Simulation summary

GaNbZr [#139], +2% uniaxial strain along [110]; DFT-PBEsol; D(E) averaged from about 0.2 eV below to about 0.2 eV above E_F 0.827 states/eV per atom; strain energy per atom 5.467 meV atom⁻¹; uniaxial normal stress (compression negative) 4.949 GPa
Hf2AlLiO6 [#25]; DFT-PBEsol; average electron effective mass 0.49 m0
Sc3Te2Se2 [#12]; PET-OMat-S (machine-learned potential); incompressibility 49 GPa
cubic potassium niobate; hybrid DFT (HSE06); threshold energy for strong absorption (10 per micrometer) 3.726 eV; reflectance (589 nm) 15.09 %; 589 nm refractive index 2.270; extinction coefficient at 589 nm 0.000; 193 nm refractive index 2.121 [measured: KNbO3 (Amm2): refractive index 2.3]
Ir3Ta [#166]; MACE-MPA-0 (machine-learned potential); volume 15.1 Å³ per atom [measured: Ir3Ta (Pm-3m): volume 14.70 Å³/atom (diffraction)]
AuY4AsSe2 [#10]; DFT-PBEsol; D(E) averaged from about 0.4 eV below to about 0.4 eV above E_F 0.520 states/eV per atom
MgCrIn4Se8 [R3m]; DFT-PBEsol; D(E) averaged from about 0.4 eV below to about 0.4 eV above E_F 0.221 states/eV per atom; spin polarization near the Fermi level 9.91 %; largest atomic spin magnetic moment 3.154 μB
Si2HCl5 [P21/c]; DFT (LDA) (remark: doubtful: it includes the strain energy of another functional's geometry); heat of formation -1.07 eV atom⁻¹
ZrHfSi4C6 [#8], +2% biaxial strain in the (001) plane; DFT (r2SCAN); average electron effective mass 0.35 m0
BiTeS [#12], -2% biaxial strain in the (001) plane; hybrid DFT (HSE06); theoretical band gap 0.00 eV
ordered ZnS0.5Se0.5 [#8], +1% uniaxial strain along [100]; DFT-PBEsol; reciprocal of the direction-averaged inverse hole effective mass 0.345 m0; strain energy per atom 0.501 meV atom⁻¹; uniaxial normal stress (compression negative) 0.843 GPa
SnCsTe2 [#140]; DFT-PBEsol; volume 38.0 Å³ per atom
PbGe4Se3Te2 [#107]; DFT (r2SCAN) (remark: doubtful: the gap is so narrow that the bands may be inverted); reciprocal of the direction-averaged inverse hole effective mass 0.095 m0
sigma-AlTa2, +2.4% biaxial strain in the (001) plane, other dimensions held; DFT (r2SCAN); D(E) averaged from about 0.4 eV below to about 0.4 eV above E_F 0.609 states/eV per atom; mean biaxial stress (tension positive) 9.540 GPa
TaCsI6 [#12]; PET-OMat-S (machine-learned potential); lowest optical-branch frequency at the BZ center (negative for an imaginary mode) 17.28 cm⁻¹
ordered Hf0.5Ti2.5C2 [#156]; hybrid DFT (HSE06); heat of formation -0.83 eV atom⁻¹
Ga4NiCo2Y [#166], -1% uniaxial strain along [0001]; hybrid DFT (HSE06); volume 14.8 Å³ per atom
Te (tellurium) [#152], +2.4% uniaxial strain along [0001]; r2SCAN-L; strain energy per atom 2.381 meV atom⁻¹; uniaxial normal stress (compression negative) 0.865 GPa
K4WO5 [I4]; r2SCAN-L; average electron effective mass 0.74 m0
ScSrBaSbO6 [#146], on the lattice of BaSrScBiO6; DFT-PBEsol; theoretical smallest direct gap 3.201 eV
C8H6I4 [#2]; rVV10; incompressibility 14 GPa
Al4Ni5Mn [#123]; MACE-MPA-0 (machine-learned potential) (remark: without LO-TO splitting); top zone-centre optical mode 339 cm⁻¹
PdCo3 [#194], spins ferromagnetic; PBEsol+SOC; D(E) averaged from about 0.2 eV below to about 0.2 eV above E_F 0.722 states/eV per atom; largest atomic spin magnetic moment 1.782 μB; maximum absolute local orbital moment 0.077 μB
AgCl [R3m]; DD-r2SCANH; theoretical smallest direct gap 3.453 eV [measured: AgCl (phase not stated): smallest direct gap 5.46 eV (4.2 K, exciton peak plus binding energy, optical absorption)]